First-principles data

Within WC, AlCu₆Pt (No. 187) (remark: doubtful) is found to have an average DOS within approximately ±0.2 eV of the Fermi level of 0.337 states/eV per atom.

Co₂MoW (No. 123) was studied in MS2, where its average DOS within approximately ±0.2 eV of the Fermi level equals 0.521 states/eV per atom and its avg. Fermi velocity vF equals 5.994 10⁵ m/s.

Within r2SCAN, AlTa₃ (No. 123) is found to have an average DOS within approximately ±0.2 eV of the Fermi level of 0.614 states/eV per atom, a Voigt–Reuss–Hill shear modulus of 75.14 GPa, an E_VRH of 198.7 GPa, an elastic tensor component C11 of 251.0 GPa, an elastic tensor component C12 of 181.9 GPa and an elastic tensor component C13 of 126.9 GPa.

Within OFR2, Fe3C (R-3c) (spins up-up-down) is found to have an average DOS within approximately ±0.2 eV of the Fermi level of 0.959 states/eV per atom, a spin polarisation near the Fermi level of 12.94 % and a largest local spin magnetic moment μ_spin of 2.043 μ_B.

PdIn (C2/m) was studied in MS2, where its average DOS within approximately ±0.2 eV of the Fermi level equals 0.365 states/eV per atom.

CoNb₅W₄ (No. 123) ((100) in-plane biaxial strain of +3%, no out-of-plane cell relaxation) was studied in PBEsol (remark: not the ground state; doubtful), where its average DOS within approximately ±0.2 eV of the Fermi level equals 0.809 states/eV per atom, its strain energy Es equals 45.78 meV/atom and its average in-plane stress (tensile positive) equals 14.19 GPa.

Co₈Fe (No. 139) was studied in SOGGA, where its average DOS within approximately ±0.2 eV of the Fermi level equals 1.040 states/eV per atom, its spin polarisation near the Fermi level equals -68.76 % and its largest local spin magnetic moment μ_spin equals 2.541 μ_B.

Within BEEF-vdW, LaMnGe (P4/nmm) (+2% uniaxial strain along [001]) is found to have an average DOS within approximately ±0.2 eV of the Fermi level of 0.838 states/eV per atom, a spin polarisation near the Fermi level of -68.76 %, a largest local spin magnetic moment μ_spin of 2.226 μ_B, a strain energy Es of 0.618 meV/atom and a σ (uniaxial, tension positive) of 0.554 GPa. In the lab, unstrained LaMnGe (P4/nmm) shows an ordered moment of 3.58 μB (for Mn, 2 K, neutron powder diffraction).

CuRuW (No. 107) was studied in rMS-RPBEl, where its average DOS within approximately ±0.2 eV of the Fermi level equals 0.879 states/eV per atom and its avg. Fermi velocity vF equals 2.220 10⁵ m/s.

Within LDA, Fe2Si (P-3m1) (+1% biaxial strain in the (0001) plane, other dimensions held) is found to have an average DOS within approximately ±0.2 eV of the Fermi level of 0.641 states/eV per atom, a spin polarisation near the Fermi level of 38.82 %, a largest local spin magnetic moment μ_spin of 2.408 μ_B, a MAE per atom (> 0 for easy axis) of -0.053 meV/atom, a MAE density (easy axis if positive) of -0.830 MJ/m³ and a M_orb for the most magnetic atomic species of 0.012 μ_B.

Within WC, C₂N₂TaZr₃ (No. 166) (+2% equibiaxial strain in (0001)) is found to have an average DOS within approximately ±0.2 eV of the Fermi level of 0.310 states/eV per atom.

C₂GeSiSn₄ (No. 6) (uniaxial strain ∥ [100]: +4.5%, transverse dimensions constant) was studied in rMS-RPBEl, where its average DOS within approximately ±0.2 eV of the Fermi level equals 0.239 states/eV per atom.

Within LDA, Ru4IrCo (P3m1) (-2.4% uniaxial strain along [11-20]) is found to have an average DOS within approximately ±0.2 eV of the Fermi level of 0.887 states/eV per atom, a spin polarisation near the Fermi level of -3.07 % and a largest local spin magnetic moment μ_spin of 1.271 μ_B.

Within HISS, Cu₃Se₂ (No. 155) (under 12 GPa) is found to have an average DOS within approximately ±0.2 eV of the Fermi level of 0.379 states/eV per atom.

Within AM05, As₂Mo (No. 36) (under 6 GPa) is found to have an average DOS within approximately ±0.2 eV of the Fermi level of 0.191 states/eV per atom.

FeIr2Al4 (I4/mmm) (on the lattice of FeCo2Al4) was studied in r2SCAN, where its average DOS within approximately ±0.2 eV of the Fermi level equals 0.213 states/eV per atom, its Voigt–Reuss–Hill shear modulus equals 148.0 GPa, its E_VRH equals 378.0 GPa, its elastic tensor component C11 equals 441.7 GPa, its elastic tensor component C12 equals 193.4 GPa and its elastic tensor component C13 equals 200.9 GPa.